Task: estimate the PET-MAD-S 1.6 (machine-learned potential) result for Ga3PAsSb(010) in Cm, monoclinic (4.1 Å thin film).
Answer: surface formation energy 0.5 J m-2

Task: estimate the HSE06@PBE result for In2AlP3(010) in Imm2, orthorhombic (18.2 Å thin film).
Answer: calculated minimum direct band gap 2.236 eV

Q: What does MACE-MPA-0 (machine-learned potential) give for Al3PAsSb in P3m1, trigonal?
A: The C44 is 28.65 GPa, the Voigt-Reuss-Hill Poisson ratio ν_VRH is 0.310 and the Vickers hardness HV from an empirical formula is 4.746 GPa.

Q: What does optB86b-vdW give for delta′-Ti2N(001) (6.6 Å thin film)?
A: The N(E) within ~0.2 eV of EF is 0.688 states/eV per atom.

Task: estimate the r²SCAN result for Sn2GeSi7 in Cm, monoclinic.
Answer: N(E) within ~0.4 eV of EF 0.073 states/eV per atom

Task: estimate the r²SCAN result for a neutral N vacancy defect (site 1 of 2) in In4N2PSb in P1, triclinic (calculated in a cell of 32 atoms).
Answer: mean outward NN displacement Δr around the defect -0.166 Å and maximum host-atom displacement 1.620 Å

Q: What does PBEsol give for EuFe2As2(101) in I4/mmm, tetragonal (3.7 Å thin film)?
A: The N(E) within ~0.2 eV of EF is 2.126 states/eV per atom, the spin polarization around the Fermi energy is 36.39 % and the largest atomic spin magnetic moment is 6.637 μB.

Q: What does PBE give for FeSi-type RuGe(001) (9.7 Å thin film) (remark: doubtful: it includes the strain energy of another functional's geometry)?
A: The surface formation energy is 1.6 J m-2.

Q: What does PBE give for SnGeO4 in I41md?
A: The formation enthalpy is -1.6 eV per atom.

Q: What does HSE03 give for Mg4CdS5 in I-4m2, tetragonal?
A: The calculated energy band gap is 3.6 eV.

As measured, HfO2 (phase not stated) has an electron affinity of 2.7 eV.
Task: estimate the rVV10 result for tetragonal HfO2(100) (5.4 Å thin film).
Answer: EA 2.6 eV

Task: estimate the PW91 result for Li3PS4(100) in I-42m, tetragonal (11.1 Å thin film).
Answer: IP 5.8 eV

In the lab, InN (P63mc) shows an electron affinity of 5.8 eV.
Task: estimate the r²SCAN result for wurtzite InN(11-20) in P63mc, hexagonal (3.6 Å thin film).
Answer: EA 4.3 eV

When WSi2 (hexagonal, P6222) is measured, the band gap is 0.4 eV (film, from temperature dependence of resistivity, resistivity versus temperature).
Q: What does LDA give for β-WSi2(0001) (11.0 Å thin film)?
A: The calculated energy band gap is 0.0 eV.

Q: What does PBE give for InGaS3(10-10) in R32, rhombohedral (7.4 Å thin film)?
A: The IP is 6.3 eV.

Q: What does PET-OMat-S (machine-learned potential) give for TiNbRuAl2(110) in I4mm, tetragonal (6.5 Å thin film)?
A: The surface formation energy is 1.7 J m-2.

Task: estimate the LDA result for a neutral Ti vacancy defect in Ba3TiO5 in I4/mcm, tetragonal (calculated in a cell of 36 atoms).
Answer: mean outward NN displacement Δr around the defect 0.160 Å and maximum host-atom displacement 0.225 Å

Task: estimate the PBEsol result for a neutral Zn vacancy defect (site 4 of 6) in Zn6SSe5 in P1, triclinic (calculated in a cell of 24 atoms).
Answer: mean outward NN displacement Δr around the defect -0.134 Å and maximum host-atom displacement 0.140 Å

As measured, bulk In2O3 (Ia-3) has an optical gap of 3.7 eV (roughly, the onset of strong absorption, above a weak onset, at an unstated temperature).
Task: estimate the HSE06@PBE result for rhombohedral In2O3(10-11) (6.9 Å thin film).
Answer: calculated minimum direct band gap 2.852 eV

Q: What does PBEsol give for Na4Br3Cl in Pm-3m, cubic?
A: The ρ is 3.026 g/cm^3, the mean nearest-neighbour distance is 2.931 Å, the a is 5.862 Å, the average nearest-neighbor distance around Cl (CN = 6) is 2.931 Å and the average nearest-neighbor distance around Br (CN = 6) is 2.931 Å.

Q: What does PBEsol give for PbSi5 in P3m1, trigonal?
A: The N(E) within ~0.2 eV of EF is 0.159 states/eV per atom.

Task: estimate the PBE result for LiAg in I41/amd, tetragonal.
Answer: product of resistivity and electron mean free path along the c direction 8.560 10⁻¹⁶ Ω m²

Task: estimate the PBEsol result for beta-Ga2O3(100) (17.9 Å thin film).
Answer: IP 7.1 eV

Task: estimate the PBE result for L11 PtPd(11-20) (7.0 Å thin film).
Answer: N(E) within ~0.2 eV of EF 1.913 states/eV per atom